1. hexagonal SeTeW (P63mc): PBE+D3(BJ) lattice parameter a 3.388 angstrom, c-axis length 13.23 angstrom, calculated density 9.859 g cm⁻³, average nearest-neighbor distance 2.604 angstrom
2. Zr2TiS3Se3, sheet: DFT-PBE lattice parameter a 6.334 angstrom, average nearest-neighbor distance 2.525 angstrom, height difference Δz between the highest and lowest atoms 3.000 angstrom
3. trigonal Au2Li (P-3m1), biaxially strained by +3.6% in the (0001) plane: DFT-PBEsol lattice parameter a 2.926 angstrom, c-axis length 6.671 angstrom, calculated density 13.46 g cm⁻³, average nearest-neighbor distance 2.696 angstrom, minimum distance from Li to its nearest neighbors 2.696 angstrom, largest Li–ligand distance in the first coordination shell 2.926 angstrom
4. CrFe2P (I-4): DFT-PBE lattice parameter a 9.007 angstrom, c-axis length 4.387 angstrom
5. orthorhombic As4FeMn5 (Cmc21): DFT-PBE lattice parameter a 3.456 angstrom, b 13.11 angstrom, c-axis length 12.72 angstrom
6. tetragonal AgCl6Rb2Sc (P4/mmm), under uniaxial strain of +3% in the [110] direction: DFT-PBEsol lattice parameter a 7.443 angstrom, c-axis length 4.997 angstrom, calculated density 3.220 g cm⁻³, average nearest-neighbor distance 2.691 angstrom, minimum distance from Rb to its nearest neighbors 3.601 angstrom, largest Rb–ligand distance in the first coordination shell 3.722 angstrom
7. trigonal CSi (P3m1): DFT (LDA) lattice parameter a 2.944 angstrom, c-axis length 16.84 angstrom, calculated density 3.162 g cm⁻³, average nearest-neighbor distance 1.777 angstrom, shortest Si–X distance (X any atom) 1.822 angstrom [experimental value: CSi (phase not stated): density 3200 kg/m³, or 3.2 g/cm³ (filament)]
8. monoclinic Ba2Cr3LaO9 (C2): PBE+U lattice parameter a 9.672 angstrom, b 5.604 angstrom, c-axis length 6.861 angstrom, cell angle beta (conventional cell) 90.30 deg
9. tetragonal La3Si2 (P4/mbm), biaxially strained by -1.6% in the (001) plane: DFT-r2SCAN lattice parameter a 7.809 angstrom, c-axis length 4.535 angstrom, calculated density 5.679 g cm⁻³, average nearest-neighbor distance 2.884 angstrom, minimum distance from Si to its nearest neighbors 2.400 angstrom, largest Si–ligand distance in the first coordination shell 2.400 angstrom [experimental value: unstrained La3Si2 (P4/mbm): a = 7.87, c = 4.5 Å, density 5.633 g/cm³ (X-ray)]
10. tetragonal NbScSn4 (I422): DFT-PBEsol lattice parameter a 7.013 angstrom, c-axis length 5.591 angstrom, calculated density 7.400 g cm⁻³, average nearest-neighbor distance 2.913 angstrom, minimum distance from Sn to its nearest neighbors 2.972 angstrom, largest Sn–ligand distance in the first coordination shell 3.709 angstrom
11. monoclinic CoNiRu2Si8 (Cm), under uniaxial strain of +1% in the [010] direction: DFT-PBEsol lattice parameter a 12.43 angstrom, b 3.801 angstrom, c-axis length 6.948 angstrom, calculated density 5.531 g cm⁻³, average nearest-neighbor distance 2.313 angstrom, minimum distance from Si to its nearest neighbors 2.255 angstrom
12. orthorhombic NiSi (Pmmn), biaxially strained by +1.2% in the (001) plane: DFT-PBE lattice parameter a 3.067 angstrom, b 3.318 angstrom, c-axis length 4.683 angstrom, calculated density 6.046 g cm⁻³, average nearest-neighbor distance 2.341 angstrom, minimum distance from Ni to its nearest neighbors 2.341 angstrom [experimental value: NiSi (Pmmn): a = 3.021 Å (synchrotron powder XRD, on the paper's own axes); unstrained NiSi (Pnma): density 5.93 g/cm³]
13. monoclinic ordered Hf0.25Ti0.75Si (Pm), under uniaxial strain of -4.5% in the [100] direction: DFT-PBEsol lattice parameter a 4.808 angstrom, b 3.680 angstrom, c-axis length 6.675 angstrom, calculated density 6.107 g cm⁻³, average nearest-neighbor distance 2.457 angstrom, minimum distance from Hf to its nearest neighbors 2.543 angstrom
14. α-AlCl4Cu: DFT-PBEsol lattice parameter a 5.408 angstrom, c-axis length 9.872 angstrom, calculated density 2.672 g cm⁻³, average nearest-neighbor distance 2.181 angstrom [experimental value: a = 5.441, c = 10.113 Å (single crystal, single-crystal X-ray diffraction)]
15. trigonal AuBiSe2 (P3m1), under 8 GPa: DFT-PBEsol lattice parameter a 3.670 angstrom, calculated density 10.81 g cm⁻³, average nearest-neighbor distance 2.742 angstrom, minimum distance from Bi to its nearest neighbors 2.877 angstrom, largest Bi–ligand distance in the first coordination shell 2.887 angstrom, ΔV/V_0 -24.43 %
16. orthorhombic CoSi4Ti (F222), under 20 GPa: DFT-PBEsol lattice parameter a 4.389 angstrom, b 7.541 angstrom, c-axis length 8.326 angstrom, calculated density 5.281 g cm⁻³, average nearest-neighbor distance 2.434 angstrom, mean Co-site bond distance (CN = 10) 2.488 angstrom